With HSE06, we obtain for a substitutional Sc impurity at the Ti site in n = 2 Ruddlesden–Popper O7Sr3Ti2 (1-in-8 replacement) a calculated widest band gap in the vicinity of the Fermi level of 2.989 eV, a calculated HOMO-LUMO gap of 0.000 eV, a net spin magnetic moment per cell of 1 μ_B and a maximum local spin moment of 0.142 μ_B. Experiment gives undoped O7Sr3Ti2 (I4/mmm) a band gap of 3.22 eV (powder, photoelectrochemical photocurrent spectrum). With HSE12s, we obtain for AlPt3 (Pm-3m, #221) a calculated band-gap energy of 0.00 eV.